First-principles data

compound, space group, case, functional, remark, result, measured
TaNBr, "P3m1, no. 156", external pressure of 4.5 GPa, PBE+D3(BJ), -, lattice constant a 3.223 Å; lattice constant c 21.43 Å; density 9.469 g/cm³; mean distance to the nearest neighbour 2.258 Å; shortest distance from N to its first shell of neighbours 1.724 Å; longest distance from N to its first shell of neighbours 2.060 Å, -
2H-SiC, P63mc, -1% uniaxial strain along [11-20], GFN1-xTB (tight binding), -, volume 11.2 Å³ per atom, unstrained SiC (P63mc): volume = 10.34 Å³/atom (diffraction)
NbWSi4, "P4/mmm, no. 123", -, DFT (PBEsol), -, density 7.741 g/cm³; mean distance to the nearest neighbour 2.637 Å; lattice constant a 3.226 Å; lattice constant c 8.020 Å; mean distance from the Nb site to its 10 nearest neighbours 2.668 Å, -
Rb5PH2, "P4/mmm, no. 123", -, HSE06@PBE, -, calculated smallest direct gap 1.004 eV, -
B2NAs, "P-6m2, no. 187", using the B2NP cell parameters, optB88-vdW, -, density of states within about 0.2 eV of the Fermi level 0.010 states/eV per atom, -
Mo3NbTa, "R3m, no. 160", +1.2% strain applied along the [1-100] axis, r2SCAN meta-GGA, -, "density of states within about 0.2 eV of the Fermi level 0.478 states/eV per atom; energy relative to the unstrained cell 1.612 meV/atom; uniaxial stress, positive in tension 2.754 GPa", -
PtLi, "Pm-3m, no. 221", -, WC, -, calculated band gap 0.00 eV, -
In8SeSTe6, "Cmm2, no. 35", external pressure of 3 GPa, r2SCAN meta-GGA, -, longest distance from Te to its first shell of neighbours 2.815 Å; change in volume -10.09 %, -
GaInSc2O6, "R3, no. 146", -, DFT (PBE), -, mean electron mass 0.48 electron masses, -
NiCo2RuSi8, "Cm, no. 8", -, optB88-vdW, -, volume 13.6 Å³ per atom, -
Co2LaB2, "I4/mmm, no. 139", -, DFT (PBEsol), -, density 7.183 g/cm³; mean distance to the nearest neighbour 2.187 Å; lattice constant a 3.565 Å; lattice constant c 10.13 Å; mean distance from the B site to its 4 nearest neighbours 1.977 Å, "a = 3.616, c = 10.215 Å (powder, X-ray diffraction)"
NiPd4Ti3Si8, "Pm, no. 6", -, PET-OMat-S (machine-learned potential), -, lowest optical phonon at the zone centre (negative if imaginary) 56.99 cm⁻¹, -
Ba2AuVO6, I4/mmm, -, PBE+U, -, volume 13.9 Å³ per atom, -
wurtzite ZnS, "P6_3mc, no. 186", -, PBE+D3(BJ), -, shear modulus (Hill average) 32.28 GPa; Young's modulus (Hill average) 84.83 GPa; elastic constant C11 121.3 GPa; elastic constant C12 58.68 GPa; elastic constant C13 44.51 GPa, "shear modulus = 33.3 GPa (single crystal), Young's modulus = 87.3 GPa (single crystal), C11 = 131.2 GPa, C12 = 60 GPa (wurtzite (2H), single crystal, 298 K), C13 = 45 GPa (single crystal, ultrasonic)"
Au2AgSn, P-6m2, +1.6% biaxial strain in the (0001) plane, r²SCAN+rVV10, -, density of states within about 0.2 eV of the Fermi level 0.486 states/eV per atom; mean Fermi velocity 7.890 10⁵ m/s, -
Li3Pb, Fm-3m, -, revPBE+SOC, -, density of states within about 0.2 eV of the Fermi level 0.312 states/eV per atom; mean Fermi velocity 7.410 10⁵ m/s, -
SnGe3Se3Te, "Pm, no. 6", under +1.8% shear between [100] and [010], DFT (PBE), doubtful: the gap is so narrow that the bands may be inverted, mean electron mass 0.27 electron masses, -
YLaO3, "P3m1, no. 156", "-3.6% biaxial strain parallel to (11-20), zero out-of-plane strain", GW (G0W0 from PBE), -, calculated smallest direct gap 5.916 eV, -
Ba4Zn2AsPBi2, "Cm, no. 8", under biaxial strain of +1.5% in the (001) plane, PET-OMat-S+D3(BJ) (machine-learned potential), -, "energy relative to the unstrained cell 2.799 meV/atom; mean in-plane stress, positive in tension 0.895 GPa", -
Ca2AsCl, "P3m1, no. 156", under biaxial strain of +3% in the (0001) plane, DFT (PBEsol), -, lattice constant a 4.442 Å; lattice constant c 7.077 Å; density 2.616 g/cm³; mean distance to the nearest neighbour 2.827 Å; shortest distance from As to its first shell of neighbours 2.864 Å; longest distance from As to its first shell of neighbours 2.987 Å, -
CuCo2AlO4, C2/m, +1% biaxial strain in the (001) plane, DFT (PBE), -, longest distance from Al to its first shell of neighbours 1.885 Å; strain normal to the (001) plane -0.944 %, -
TiSiC2, Cm, -2.4% biaxial strain in the (001) plane, PET-OMat-S (machine-learned potential), -, volume 11.5 Å³ per atom, -
Hf3Sn4GeN8, "Pm, no. 6", under biaxial strain of +0.5% in the (100) plane, PET-OMat-S (machine-learned potential), -, volume 16.7 Å³ per atom, -
Ni7PdSi8, "Cm, no. 8", under biaxial strain of -2% in the (001) plane, MACE-MPA-0 (machine-learned potential), -, "energy relative to the unstrained cell 7.770 meV/atom; mean in-plane stress, positive in tension -5.110 GPa", -